Computed values

| formula | space group | theory | result | expt. |
|---|---|---|---|---|
| Zn3Al2Se6 | R3 | r2SCAN | B0 46 GPa | - |
| Rb₃TaTe₅ | P6₃/m, hexagonal | r2SCAN | E_f -0.9 eV/atom | - |
| Tm2In | P63/mmc | the Hubbard-I limit (on PBEsol, with multiplets scaled to measurement) | Hubbard-I f-ion valence 3; valence-band-to-f charge-transfer energy in the Hubbard-I approximation 1.3 eV | - |
| double perovskite F₆InK₂Li | - | PBE0 | average volume per atom 14 Å³ per atom | - |
| CdHfN₂ | P3m1, trigonal | r2SCAN | calculated minimum direct band gap 1.45 eV | - |
| MnPd2Cu | Fm-3m | r2SCAN | average volume per atom 14 Å³ per atom | - |
| CrB3P5 | P3m1 | r2SCAN | calculated minimum direct band gap 0.58 eV | - |
| Bi₂Mn₂O₇ | Fd-3m, cubic | r²SCAN+U | largest atomic magnetic moment 2.69 Bohr magnetons; magnetisation μ0M 0.00 T; energy of the lowest non-ferromagnetic order relative to the ferromagnetic state -6 meV per magnetic atom | - |
| BaBiIn₂Sr₄ | I4/mcm, tetragonal | r²SCAN+rVV10 | average volume per atom 39 Å³ per atom | - |
| BrCl₂CsGe | Cm, monoclinic | r²SCAN+rVV10 | magnetization M 0.0 μB/atom | - |
| Li2Mg5B4N8 | C2 | r2SCAN | average volume per atom 14 Å³ per atom | - |
| Co₃F₅O | Cm, monoclinic | r2SCAN | magnetization M 0.2 μB/atom | - |
| VOF | Pmn21 | r2SCAN | density 4.38 g cm⁻³; crystal binding energy relative to isolated atoms 5.77 eV/atom; DOS at EF 0.087 per eV per atom | VOF (rutile, P42/mnm): density 4.46 g/cm³ (directly observed density) |
| zinc-blende BeSe | F-43m | HSE06 | calculated minimum direct band gap 5.38 eV | smallest direct gap 5.5 eV (zincblende, direct gap at zone centre) |
| BeKO₄P | Pna2₁, orthorhombic | r2SCAN | calculated minimum direct band gap 6.07 eV | - |
| As₄CaMg₂Sr₃ | Cm, monoclinic | HSE06 | calculated minimum direct band gap 2.01 eV | - |